DFT results

| Crystal | Symmetry | Case | Theory | Result | measured |
|---|---|---|---|---|---|
| B5AlP5As | P3m1, No. 156 | - | M06-SX | theoretical band gap Eg 0.4 eV | - |
| SnPtY | F-43m, No. 216 | - | HSE06 hybrid DFT | volume per atom 24 Å^3/atom | - |
| 2H-CuGaO2 | P63/mmc | - | PBEsol+SOC | theoretical lowest direct band-gap energy E_dir 1.605 eV | CuGaO2 (Pna21): band gap = 1.47 eV (powder, diffuse reflectance absorption edge) |
| AgPd2W | P4/mmm, No. 123 | at 16 GPa | HSE06 hybrid DFT | theoretical band gap Eg 0.0 eV | - |
| AlInCoRh | F-43m, No. 216 | - | DFT-LDA | theoretical band gap Eg 0.0 eV | - |
| rock-salt YN | Fm-3m | - | GLLB-SC | theoretical lowest direct band-gap energy E_dir 1.923 eV | smallest direct gap = 1.45 eV (powder, optical absorption edge) |
| MnTiSb2 | P-3m1 | spins parallel | BLYP+SOC | net spin moment 0.8 μ_B/atom | - |
| InLaS2 | R-3m, No. 166 | at 1 GPa | HSE06 hybrid DFT | me* 0.99 m_e | - |